DFT results

ordered Cd$_{0.5}$Zn$_{0.5}$S (space group P$\bar{4}$m2) by HSE06 → calculated E$_{g}$ (direct) 2.467 eV
HfZrSi$_{2}$O$_{8}$ (space group C222), -0.5% strain applied along the [100] axis by HSE06@PBE → calculated E$_{g}$ (direct) 5.466 eV
ordered Ge$_{0.5}$Si$_{0.5}$O$_{2}$ (space group C2) by HSE06@PBE → calculated E$_{g}$ (direct) 6.228 eV
yttrium oxyselenide (Y$_{2}$O$_{2}$Se) (space group P$\bar{3}$m1) by HSE06@PBE → calculated E$_{g}$ (direct) 3.355 eV
BiSbSe$_{2}$Te, two-dimensional crystal by PBEsol → calculated E$_{g}$ (direct) 1.195 eV
Cd$_{2}$Zn$_{2}$S$_{3}$Se (space group P3m1) by HSE06@PBE → calculated E$_{g}$ (direct) 1.652 eV
cubic perovskite lead titanate by HSE06 → calculated E$_{g}$ (direct) 2.651 eV
rock-salt gallium nitride, +1.6% strain applied along the [111] axis by HSE06@PBE → calculated E$_{g}$ (direct) 3.187 eV [observed: unstrained GaN (P63mc): band gap = 3.39 eV (bulk)]
Ba$_{3}$SrTa$_{2}$O$_{9}$ (space group P$\bar{3}$m1), +1.6% (11$\bar{2}$0) biaxial strain by r2SCAN → calculated E$_{g}$ (direct) 4.048 eV
ordered Hf$_{0.5}$Ti$_{0.5}$S$_{2}$ (space group P$\bar{3}$m1), +2% (0001) biaxial strain by HSE06 → calculated E$_{g}$ (direct) 0.965 eV
Ge$_{3}$Si$_{3}$P$_{4}$As$_{2}$, two-dimensional crystal, strained +4% along both in-plane axes by HSE06@PBE → calculated E$_{g}$ (direct) 2.227 eV
Zn$_{4}$SSe$_{2}$Te (space group P3m1), (0001)-plane biaxial strain: +2.4%, cell clamped out of plane by GW (G₀W₀@PBE) → calculated E$_{g}$ (direct) 1.134 eV
InFeO$_{3}$ (space group R3c), opposite spins on successive (0001) layers by PBE → calculated E$_{g}$ (direct) 0.644 eV
Sr$_{2}$HgH$_{6}$ (space group I4/mmm), using the Ba$_{2}$HgH$_{6}$ cell parameters by HSE06 → calculated E$_{g}$ (direct) 2.168 eV
Ba$_{2}$SnTiO$_{6}$ (space group Amm2), +1.5% strain applied along the [001] axis by GW (G₀W₀@PBE) → calculated E$_{g}$ (direct) 4.246 eV
Si$_{2}$GeO$_{6}$ (space group C222), +2.25% (001) biaxial strain by r2SCAN → calculated E$_{g}$ (direct) 5.313 eV
perovskite-type RbNbO3 (space group Amm2), -3% biaxial strain in the (001) plane by HSE06 → calculated E$_{g}$ (direct) 4.354 eV
Ga2AlPAs2 (space group P3m1), +0.75% biaxial strain in the (11-20) plane by GW (G₀W₀@PBE) → calculated E$_{g}$ (direct) 1.450 eV
cubic BaTiO3 (space group Pm-3m) by B3LYP → calculated E$_{g}$ (direct) 3.465 eV [observed: band gap = 3.41 eV (thermal gap from high-temperature equilibrium conductivity (above 600 C), conductivity minimum vs PO2)]
cubic titanium disulfide (space group Fd$\bar{3}$m) by HSEsol → calculated E$_{g}$ (direct) 0.186 eV
WMoSe2Te2 (space group P3m1), +2.25% biaxial strain in the (0001) plane, other dimensions held by r2SCAN → calculated E$_{g}$ (direct) 1.076 eV
rock-salt yttrium nitride by PBE0 → calculated E$_{g}$ (direct) 2.260 eV [observed: smallest direct gap = 1.45 eV (powder, optical absorption edge)]
K$_{5}$CuSe$_{3}$ (space group P$\bar{6}$2m) by revPBE+D3(BJ) → calculated E$_{g}$ (direct) 0.900 eV
scandium tantalate (ScTaO$_{4}$) (space group C2/c), using the YTaO$_{4}$ cell parameters by HSE03 → calculated E$_{g}$ (direct) 5.108 eV